r²SCAN gives Ga2SiS (I-42d) an electron-phonon coupling λ with 0.1 holes per atom in r2SCAN of 1.18, a logarithmic mean energy of the phonons that couple with 0.1 holes per atom in r2SCAN of 15.2 meV, a superconducting temperature by anisotropic theory with 0.1 holes per atom in r2SCAN of 16.1 K and a superconducting temperature with 0.1 holes per atom in r2SCAN of 16.0 K.

r²SCAN predicts that indium(II) telluride (R3m) has an electron-phonon coupling λ with 0.1 holes per atom in r2SCAN of 0.28, a logarithmic mean energy of the phonons that couple with 0.1 holes per atom in r2SCAN of 6.3 meV, a superconducting temperature by anisotropic theory with 0.1 holes per atom in r2SCAN of 0.0 K and a superconducting temperature with 0.1 holes per atom in r2SCAN of 0.0 K. As measured, InTe (Fm-3m) has a superconducting temperature of 3.51 K (by magnetisation, on a polycrystal).

r²SCAN predicts that In2GeTe (I-42d) has an electron-phonon coupling λ with 0.1 holes per atom in r2SCAN of 0.50, a logarithmic mean energy of the phonons that couple with 0.1 holes per atom in r2SCAN of 8.1 meV, a superconducting temperature by anisotropic theory with 0.1 holes per atom in r2SCAN of 0.9 K and a superconducting temperature with 0.1 holes per atom in r2SCAN of 0.9 K.

r²SCAN predicts that chalcopyrite lithium gallium ditelluride (I-42d) has an electron-phonon coupling λ with 0.1 holes per atom in r2SCAN of 0.77, a logarithmic mean energy of the phonons that couple with 0.1 holes per atom in r2SCAN of 5.9 meV, a superconducting temperature by anisotropic theory with 0.1 holes per atom in r2SCAN of 2.7 K and a superconducting temperature with 0.1 holes per atom in r2SCAN of 2.5 K.

r²SCAN predicts that ordered CuGaSe0.5S1.5 (C2) has an electron-phonon coupling λ with 0.1 holes per atom in r2SCAN of 0.22, a logarithmic mean energy of the phonons that couple with 0.1 holes per atom in r2SCAN of 15.2 meV, a superconducting temperature by anisotropic theory with 0.1 holes per atom in r2SCAN of 0.0 K and a superconducting temperature with 0.1 holes per atom in r2SCAN of 0.0 K.

r²SCAN gives Cu2ZnSnTe2Se2 (C2) an electron-phonon coupling λ with 0.1 holes per atom in r2SCAN of 0.22, a logarithmic mean energy of the phonons that couple with 0.1 holes per atom in r2SCAN of 9.8 meV, a superconducting temperature by anisotropic theory with 0.1 holes per atom in r2SCAN of 0.0 K and a superconducting temperature with 0.1 holes per atom in r2SCAN of 0.0 K.

r²SCAN predicts that Ag2HgSnTeSe3 (Cm) has an electron-phonon coupling λ with 0.1 holes per atom in r2SCAN of 0.28, a logarithmic mean energy of the phonons that couple with 0.1 holes per atom in r2SCAN of 5.9 meV, a superconducting temperature by anisotropic theory with 0.1 holes per atom in r2SCAN of 0.0 K and a superconducting temperature with 0.1 holes per atom in r2SCAN of 0.0 K.

r²SCAN gives stannite CZGeS an electron-phonon coupling λ with 0.1 holes per atom in r2SCAN of 0.31, a logarithmic mean energy of the phonons that couple with 0.1 holes per atom in r2SCAN of 17.1 meV, a superconducting temperature by anisotropic theory with 0.1 holes per atom in r2SCAN of 0.1 K and a superconducting temperature with 0.1 holes per atom in r2SCAN of 0.1 K.